Within DFT-PBEsol, HfTi3Ge2C6 (space group P3m1) is found to have a hole effective mass (harmonic mean over directions) of 1.500 m_e, a VRH shear modulus G of 54.46 GPa, a Young's modulus (Voigt–Reuss–Hill average) of 147.3 GPa, a c11 of 278.6 GPa and a c12 of 119.1 GPa. Experiment gives Bi (R-3m) a volume of 34.99 Å³/atom (4 K, diffraction). bismuth-I was studied in DFT-PBEsol, where its atomic volume equals 34.6 Å³ per atom. monoclinic barium pyrophosphate (Ba2P2O7) (space group C2/m) (with the lattice vectors of Sr2P2O7) was studied in DFT-r2SCAN, where its computed smallest valence-to-conduction band gap at the same k-point equals 5.548 eV. Within DFT-r2SCAN, cubic Ca4NaB3N6 (space group Im-3m) is found to have an atomic volume of 13.5 Å³ per atom. Within rMS-RPBEl, tetragonal MgZnO2 (magnesium zinc oxide) (space group P4/nmm) is found to have an atomic volume of 9.9 Å³ per atom. orthorhombic Mn4CN (space group Fdd2) was studied in DFT-r2SCAN, where its atomic volume equals 10.3 Å³ per atom. cubic Li-Ti-Pd-Al compound LiTiPdAl (space group F-43m) was studied in RPA@r2SCAN, where its ΔHf equals -0.60 eV per atom. Within DFT-r2SCAN, tetragonal Pb2GeSSe2 (space group I4mm) is found to have a hole effective mass (harmonic mean over directions) of 0.318 m_e. Within DFT-HSE06, Hf4AuZn (space group Cmmm) is found to have a computed band gap of 0.00 eV. Within AM05, monoclinic Al2Ag2Se3Te (space group C2) (remark: doubtful: it includes the strain energy of another functional's geometry) is found to have a ΔHf of -0.48 eV per atom. Within PET-OMat-S (machine-learned potential), tetragonal Ir-Cu-Ni compound Ir2CuNi (space group I-4m2) is found to have a c44 of 130.1 GPa, a Hill-averaged Poisson ratio of 0.322, a polycrystalline longitudinal sound velocity of 4.783 km s⁻¹, a polycrystalline shear wave velocity of 2.453 km s⁻¹ and a θD from the mean sound velocity of 348.1 K. Within DFT-PBEsol, K3In2I5 (space group I4/mmm) (remark: without LO-TO splitting) is found to have a highest Γ-point phonon frequency of 118 cm⁻¹.